DFT results

r2SCAN+U predicts that trigonal WCrCl₆ (space group P3̄1m) has a cell volume per atom of 26.8 Å^3/atom. r2SCAN+U+rVV10 gives rhombohedral potassium trichloronickelate(II) (space group R3̄c) a cell volume per atom of 21.9 Å^3/atom. Experimentally, KNiCl3 (P63cm) has a volume of 23.80 Å³/atom (diffraction). r2SCAN+rVV10 gives hexagonal PtAcSb (space group P6₃mc) a cell volume per atom of 28.0 Å^3/atom. HSEsol gives orthorhombic AgRbCsIBr₂ (space group Pnma) a cell volume per atom of 38.3 Å^3/atom. r2SCAN+rVV10 gives orthorhombic Bi₂Se₂S (space group Pnma) a cell volume per atom of 27.6 Å^3/atom. r2SCAN+rVV10 predicts that monoclinic LaSrNI₂ (space group C2/m) has a cell volume per atom of 32.2 Å^3/atom. PBE predicts that cubic FeTlCs₂F₆ (space group Fm3̄m) has a cell volume per atom of 20.7 Å^3/atom. PBE predicts that orthorhombic HfK₂P₂ (space group Ibam) has a cell volume per atom of 32.0 Å^3/atom. r2SCAN predicts that trigonal Ac₂Mn₃O₉ (space group P3̄m1) has a cell volume per atom of 11.9 Å^3/atom. r2SCAN predicts that perovskite potassium cobalt trifluoride has a cell volume per atom of 13.3 Å^3/atom. Measurements on it find a volume of 13.49 Å³/atom (diffraction). r2SCAN predicts that monoclinic PdBa₆ (space group P2₁/m) has a cell volume per atom of 57.0 Å^3/atom. r2SCANh predicts that tetragonal Mo₂LuLiO₈ (space group I4̄m2) has a cell volume per atom of 13.5 Å^3/atom.